First-principles data

Measurements on CdS (P63mc) find a bulk modulus of 62 GPa. vdW-DF-cx gives zinc-blende CdS (F-43m) a bulk modulus K of 60 GPa.
In experiments on NiSO4·H2O (C2/c), the bulk modulus is 63.4 GPa (single crystal, single-crystal XRD in a diamond-anvil cell to 2.3 GPa). revTPSS gives NiSO4·H2O (C2/c) a bulk modulus K of 62 GPa.
In experiments on ZrFe2 (Fd-3m), the bulk modulus is 129 GPa (polycrystal, sound velocities). revPBE+D3 gives C15 ZrFe2 a bulk modulus K of 167 GPa.
Measurements on Cu6Sn5 (C2/c) find a bulk modulus of 84.4 GPa (ultrasonic pulse-echo). r2SCAN+D3 gives Cu6Sn5 (C2/c) a bulk modulus K of 100 GPa.